Simulation summary

crystal; symmetry; case; method; remark; result; expt.
tetragonal Pb2SSe; No. 123; +2% uniaxial deformation along [001]; PBEsol; doubtful: the gap is so narrow that the bands may be crossed or inverted; calculated minimum direct band gap 0.098 eV; unstrained PbS0.5Se0.5 (alloy, Fm-3m): band gap = 0.33 eV (300 K)
trigonal PdPt; No. 164; -; EAM (force field); -; cell volume per atom 14.9 Å³ per atom; -
orthorhombic GaAl3As4; No. 38; -; PBEsol; doubtful: the k-mesh, or the interpolation on it, may be too coarse; static dielectric constant κ 12.5; -
TaRuO4; Cmmm; -; LAK; -; "N(E) within ~0.2 eV of E_F 0.271 states/eV per atom; spin polarisation in the vicinity of the Fermi level -83.60 %; maximum local spin moment 0.782 μ_B"; -
VReS4; -; freestanding sheet, uniaxial strain ε_xx = +4.5%, x ∥ shortest lattice vector; optB88-vdW; -; calculated E_gap 0.74 eV; -
hexagonal GaInO3; No. 194; -; r2SCAN; -; calculated minimum direct band gap 2.460 eV; GaInO3 (β-Ga2O3 type, C2/m): band gap = 3.3 eV (approximate)
B27-TiB; -; [100], [001] shear strain component = +4.5%; PBE; -; "N(E) within ~0.2 eV of E_F 0.517 states/eV per atom; elastic strain energy 12.12 meV/atom; shear stress component 8.047 GPa"; -
InAgP2O6; C2; -; PBE0@PBE; -; calculated E_gap 3.21 eV; -
orthorhombic Pb3ZrTi2O9; No. 25; -; MACE-MPA-0 (machine-learned potential); doubtful: it relaxed to a cell whose proportions differ from the given one's by over 8%; cell volume per atom 14.8 Å³ per atom; -
beta-Ta2N; -; -1.2% uniaxial deformation along [0001]; PET-OMat-S (machine-learned potential); -; "elastic strain energy 1.760 meV/atom; uniaxial stress (tension positive) -3.391 GPa"; -
wurtzite InSb; -; [0001], [11-20] shear strain component = +2.25%; PBE+D3(BJ); -; lowest Γ-point phonon frequency excluding acoustic modes (imaginary reported as negative) 21.39 1/cm; -
monoclinic Na2H2OSe; No. 6; keeping the Na2H2OS lattice; LDA; -; calculated E_gap 2.17 eV; -
trigonal Mg2SiO4; No. 164; (10-10) biaxial strain, ε = +1.5%; PBEsol; -; cell volume per atom 10.7 Å³ per atom; unstrained Mg2SiO4 (Pnma): volume = 10.34 Å³/atom (diffraction)
ZrGeSi2O8; C2; -; PBEsol; doubtful; c 7.378 Å; -
rhombohedral TiTaNb2Co8; No. 160; (0001) biaxial strain, ε = +3%; MACE-MPA-0 (machine-learned potential); -; cell volume per atom 13.1 Å³ per atom; -
α2-Ti3Al; -; -; PET-OMat-S (machine-learned potential); -; formation energy -0.28 eV/atom; formation enthalpy = -100 kJ/mol, or -0.26 eV/atom
GeBi2Sb2Te7; P-3m1; -3% uniaxial strain along [11-20]; LDA; -; cell volume per atom 30.7 Å³ per atom; -
Mg3P2; P-3m1; -; SevenNet-0 (machine-learned potential); -; formation energy -0.64 eV/atom; Mg3P2 (Ia-3): formation enthalpy = -464 kJ/mol (298 K)
monoclinic In2AlN2As; No. 6; -; PET-OMat-S (machine-learned potential); -; "G_VRH 35.29 GPa; aggregate Young's modulus Y (VRH) 93.07 GPa"; -
monoclinic TaNbAl6; No. 12; at 2 gigapascals; rSCAN; -; calculated E_gap 0.00 eV; -
tetragonal Cr2TeO6; No. 136; (001) biaxial strain, ε = +1.5%; LDA+U; not the ground state; maximum local spin moment 2.817 μ_B; unstrained Cr2TeO6 (P42/mnm): ordered moment = 2.45 μB (powder, for Cr, 4.2 K, neutron diffraction)
tetragonal Mn3Co3Sn2; No. 115; (001) biaxial strain, ε = -2.4%; WC; -; calculated E_gap 0.00 eV; -
AgInSn; I4mm; -; PBE+D3(BJ); -; "ρ_calc 8.378 g/cm^3; nearest-neighbor distance averaged over all atoms 3.019 Å; lattice parameter along the a axis 3.268 Å; c 12.67 Å; average Ag-site bond length (12 nearest neighbors) 3.106 Å"; -
trigonal VMoCl6; No. 162; +2% biaxial strain in (10-10), no Poisson relaxation; rVV10; -; net spin moment 0.50 μ_B/atom; -